First-principles data

| compound | space group | case | functional | remark | result | experiment |
|---|---|---|---|---|---|---|
| CdHg2In3Sb3Te3 | Cm | - | r2SCAN | - | lowest q = 0 optical phonon frequency ν_opt (minus sign if imaginary) 23.18 cm-1 | - |
| Al2S5SeZn3 | R3 | - | EV93 | - | harmonic average of the effective mass of holes over crystal directions 1.353 m_0 | - |
| O6Pb2ScTa | Amm2 | - | SCAN | doubtful: it includes the strain energy of another functional's geometry | E_form -2.6 eV atom⁻¹ | - |
| AlBN2 | Cm | under 4.5 GPa | PBEsol on HSE06 bands with spin–orbit coupling | - | mean mobility of electrons over crystal directions at 300 K 141.8 cm²/Vs | - |
| SiSn | P6_3mc | - | GFN1-xTB (tight binding) | without LO-TO splitting | highest-frequency Γ mode without LO–TO splitting 362 cm-1 | - |
| Ca2InZn2 | Immm | - | r2SCAN+SOC | - | E_form -0.4 eV atom⁻¹ | - |
| Ge2HfN4 | R3m | - | LDA | doubtful: it includes the strain energy of another functional's geometry | E_form -0.9 eV atom⁻¹ | - |
| Nb3Rh | Fm-3m | - | PBEsol | without LO-TO splitting | highest-frequency Γ mode without LO–TO splitting 227 cm-1 | - |
| Li2BaSbP | I4mm | - | PET-MAD-S 1.6 (machine-learned potential) | - | GH 33.96 GPa; isotropic Young's modulus in the Voigt–Reuss–Hill (VRH) scheme 78.73 GPa; elastic stiffness coefficient c11 89.28 GPa; elastic stiffness coefficient c12 17.96 GPa; elastic stiffness coefficient c13 18.16 GPa; elastic stiffness coefficient c33 63.40 GPa | - |
| AlV2 | Cmcm | - | r2SCAN | - | lowest q = 0 optical phonon frequency ν_opt (minus sign if imaginary) 164.9 cm-1 | - |
| PPd5Sn | P4/mmm | - | r2SCAN+rVV10+SOC | - | E_form -0.6 eV atom⁻¹ | - |
| As2GaIn | Cm | under biaxial strain of -0.75% in the (001) plane | r2SCAN | without LO-TO splitting | highest-frequency Γ mode without LO–TO splitting 251 cm-1 | - |
| A15 trivanadium silicide | Pm-3n | - | PET-OMat-S (machine-learned potential) | - | E_form -0.5 eV atom⁻¹ | formation enthalpy = -185.6 kJ/mol (powder, calorimetry) |
| AlN5Sc2Y2 | R3m | - | PBEsol | without LO-TO splitting | highest-frequency Γ mode without LO–TO splitting 640 cm-1 | - |
| Al3As6GaIn2 | P3m1 | - | PET-OMat-S (machine-learned potential) | - | mean atomic volume 26 Å³/atom | - |
| AgMg4Pd | P4/mmm | - | HSE06 | - | bulk modulus K 53 GPa | - |
| Ca2ZnAl6 | C2/m | - | PET-MAD-S 1.6 (machine-learned potential) | - | mean atomic volume 20 Å³/atom | - |
| As4Mg2SiSn | I-4 | keeping the Cd2SnSiAs4 lattice | LDA | - | theoretical minimum vertical band gap 1.028 eV | - |
| AlAs4BGaIn | Pm | - | r2SCAN | - | ⟨dNN⟩ for As 2.225 Å | - |
| Ba2LiPd | R3m | keeping the Ba2NiLi lattice | MVS | - | mean density of states in a window of roughly ±0.2 eV centred on EF 0.959 states/eV per atom; Fermi velocity averaged over the Fermi surface 2.778 10⁵ m/s | - |
| CdO2Te3Zn4 | R3m | - | PBEsol | - | lowest q = 0 optical phonon frequency ν_opt (minus sign if imaginary) -118.2 cm-1 | - |
| CdMg2S5Zn2 | R3m | - | r2SCAN | - | mean atomic volume 22 Å³/atom | - |
| Se5TeZr3 | P3m1 | - | HSE06+D3(BJ) | - | theoretical band-gap energy 0.0 eV | - |
| Ag2Al3In3 | R32 | - | r2SCAN | - | mean atomic volume 20 Å³/atom | - |